Simulation summary

At the HSE06@PBE level, cubic cesium calcium tribromide shows a calculated minimum vertical band gap of 5.910 eV.

According to PBEsol, InGa5P6 (P3m1, No. 156) has a polycrystalline transverse sound velocity of 3.326 km s⁻¹ and a Debye characteristic temperature from elastic data of 399.2 K.

At the PBE level, Ba2OI2 (Cmmm) (+1% uniaxial strain along [010]) shows a length of lattice vector a of 6.158 Å, a unit-cell edge length b of 15.15 Å, a lattice parameter c of 3.889 Å, a density ρ of 4.985 g/cm^3, a mean nearest-neighbour (NN) spacing of 3.062 Å and a minimum first-shell distance around Ba of 2.627 Å.

According to HSE06, a 2D slab of YInTe2Cl2 (+1.2% in-plane biaxial strain) (remark: doubtful) has an E_vac − E_CBM of 3.60 eV.

At the WC level, Mg4GeSiO8 (P3m1) shows a calculated energy gap of 3.99 eV.

According to PBE, osbornite (titanium(III) nitride) has an elastic modulus C44 of 163.9 GPa, a ν (Hill average) of 0.226, a vL (polycrystal) of 9.886 km s⁻¹, a polycrystalline transverse sound velocity of 5.883 km s⁻¹ and a Debye characteristic temperature from elastic data of 912.0 K. In the lab, it shows a C44 of 170 GPa (cubic), a Poisson's ratio of 0.19 (cubic), a longitudinal speed of sound of 9.4 km/s (Brillouin scattering), a transverse speed of sound of 5.72 km/s (Brillouin scattering) and a Debye temperature of 636 K (B1, calorimetric, computed per mole of metal atoms, not per mole of all atoms, low-temperature specific heat).

According to GFN1-xTB (tight binding), SiGe (P-6m2, No. 187) ([11-20] axis strained uniaxially by -0.8%) (remark: without LO-TO splitting) has a top zone-centre optical mode of 441 cm^-1. As measured, Si0.5Ge0.5 (diamond-type random alloy, Fd-3m) has a highest zone-centre phonon of 490 cm⁻¹ (film, 300 K, Raman scattering).

At the PBEsol+SOC level, YInAlN3 (P3m1, No. 156) shows a calculated energy gap of 1.51 eV.

According to r²SCAN, BaSrZr2O6 (P4/mmm, No. 123) has a calculated energy gap of 3.72 eV.

According to optB88-vdW, wurtzite cadmium(II) selenide (P6_3mc, No. 186) ([0001] axis strained uniaxially by -1.5%) has an average volume per atom of 29.5 Å^3/atom. In the lab, unstrained CdSe (P63mc) shows a volume of 28.05 Å³/atom (diffraction).

At the PBE level, In2GaAlO6 (R3, No. 146) (remark: without LO-TO splitting) shows a top zone-centre optical mode of 627 cm^-1.

According to PBE+D3(BJ), dialuminum triselenide (P-3m1, No. 164) ([1-100] axis strained uniaxially by +0.8%) (remark: doubtful: the gap is so narrow that the bands may be inverted) has an effective mass of electrons of 0.26 mₑ.

At the HSE06@PBE level, Ba3ZrHf2O9 (P-3m1, No. 164) shows a calculated energy gap of 5.19 eV.

According to LDA, CrTiCN (P4/mmm, No. 123) (remark: not the ground state) has an average volume per atom of 8.8 Å^3/atom.

At the PBEsol level, TiMoN2 (P6_3/mmc, No. 194) (-1% (0001) biaxial strain) shows a DOS near EF (about ±0.2 eV) of 0.584 states/eV per atom.

According to PBE, Pb2NbSnO6 (P4/mmm, No. 123) has an average volume per atom of 14.0 Å^3/atom.

According to LDA, MoSSe (P-6m2, No. 187) (-1.5% (0001) biaxial strain) has a harmonic mean of the directional hole effective masses of 0.928 mₑ, an elastic strain energy of 7.187 meV atom⁻¹ and an average in-plane stress (tensile positive) of -4.207 GPa.

At the LDA level, InGaP2 (P3m1, No. 156) ([0001] axis strained uniaxially by +1.6%) shows an average volume per atom of 22.4 Å^3/atom.

According to HSE06@PBE, cubic gallium mononitride (+1.2% (001) biaxial strain) has a calculated energy gap of 2.86 eV. In the lab, unstrained GaN (cubic, F-43m) shows a band gap of 3.3 eV.

At the HSE06@PBE level, In2AlSb3 (I-4m2) shows a calculated energy gap of 0.87 eV.

At the PET-OMat-S (machine-learned potential) level, BaSnS2 (P2_1/c, No. 14) (+3% (010) biaxial strain) shows an elastic strain energy of 11.42 meV atom⁻¹ and an average in-plane stress (tensile positive) of 1.791 GPa.

At the PET-OMat-S (machine-learned potential) level, Hf6NiSb2 (P-62m) (+1% biaxial strain in the (0001) plane) shows an elastic strain energy of 2.363 meV atom⁻¹ and an average in-plane stress (tensile positive) of 1.875 GPa.

At the r²SCAN level, NaAsTe2 (P4/mbm, No. 127) shows a density ρ of 5.070 g/cm^3, a mean nearest-neighbour (NN) spacing of 2.928 Å, a length of lattice vector a of 7.922 Å, a lattice parameter c of 3.686 Å and an average distance from the Na site to its 14 nearest neighbors of 3.621 Å.

According to PBEsol, AlTaN2O (C2/m) (+2.4% biaxial strain in the (001) plane) has an average volume per atom of 12.2 Å^3/atom.